| formula | symmetry | system | experimental value | method | remark | result |
|---|---|---|---|---|---|---|
| Cu3As2O8 | P-1 | - | - | PBEsol+DMFT | not the ground state | largest long-lived d-shell local moment in the paramagnetic state 0.901 μ_B; highest instantaneous on-site magnetic moment of the d electrons 0.959 μ_B |
| UAgSb2 | P4/nmm | - | - | DFT (LDA) | - | formation energy per atom -0.1 eV per atom |
| Cu4PdSr | P-6m2 | +0.75% biaxial strain parallel to (0001) | - | DFT-r2SCAN | - | lattice parameter along the a axis 5.274 angstrom; c 4.087 angstrom; ρ 7.560 g cm⁻³; mean nearest-neighbour distance 2.617 angstrom; smallest first-neighbour distance of palladium 2.576 angstrom; longest Pd–neighbour distance in the first coordination sphere 2.576 angstrom |
| Cu2CdO3 | Pmmn | constrained to the SrCu2O3 lattice | - | DFT-HSE06 | - | electronic DOS in a window of about ±0.4 eV centered on the Fermi energy 0.221 states/eV per atom |
| TaHf2Se3Te3 | P3m1 | - | - | DFT (LDA) | - | electronic DOS in a window of about ±0.2 eV centered on the Fermi energy 0.424 states/eV per atom |
| CaB6 | Pm-3m | - | band gap 1.15 eV (cubic hexaboride, single crystal, ARPES combined with RIXS and x-ray absorption), Young's modulus 451.11 GPa (293 K) | DFT-HSE06 | - | calculated smallest direct gap 0.407 eV; Voigt–Reuss–Hill shear modulus 91.56 GPa; polycrystalline Young's modulus (Hill) 229.7 GPa; elastic modulus C11 456.6 GPa; elastic modulus C12 5.51 GPa; elastic modulus C44 44.84 GPa |
| LiBa2AuAs2 | P-6m2 | - | - | N12 | - | cell volume per atom 27 Å^3/atom |
| Zn3S2Se | P-4m2 | - | - | GLLB-SC | - | directionally averaged hole effective mass (harmonic mean) 0.435 m0 |
| Na2LiWO3Br3 | R3 | - | - | HLE16 | - | calculated smallest direct gap 2.558 eV |
| trigonal K2GeF6 | - | +1.2% biaxial strain parallel to (0001) | unstrained K2GeF6 (P-3m1): volume 14.13 Å³/atom (diffraction) | DFT-PBEsol | - | cell volume per atom 14 Å^3/atom |
| K3AsS4 | I-43m | constrained to the Rb3AsS4 lattice | - | MN12-SX | - | m_e* 0.40 m0 |
| Ni3As2O8 | P-1 | - | - | DFT-PBEsol | - | maximum local spin moment 1.533 μ_B |